| formula | symmetry | system | method | V/N [Å^3/atom] | expt. |
|---|---|---|---|---|---|
| CaC2-type BaO2 | - | +3% [110] uniaxial strain | PET-OMat-S (machine-learned potential) | 17.5 | unstrained BaO2 (I4/mmm): volume 16.52 Å³/atom (diffraction) |
| IrNiSi2 | Pmn21 | - | DFT-PBEsol | 13.2 | - |
| CrN | P-6m2 | biaxially strained by -1.2% in the (11-20) plane | AM05 | 7.7 | unstrained CrN (Fm-3m): volume 8.92 Å³/atom (diffraction) |
| Al2O3 | R3m | +1.5% biaxial strain in the (0001) plane | DFT (r2SCAN) | 9.2 | unstrained Al2O3 (R-3c): volume 8.50 Å³/atom (diffraction) |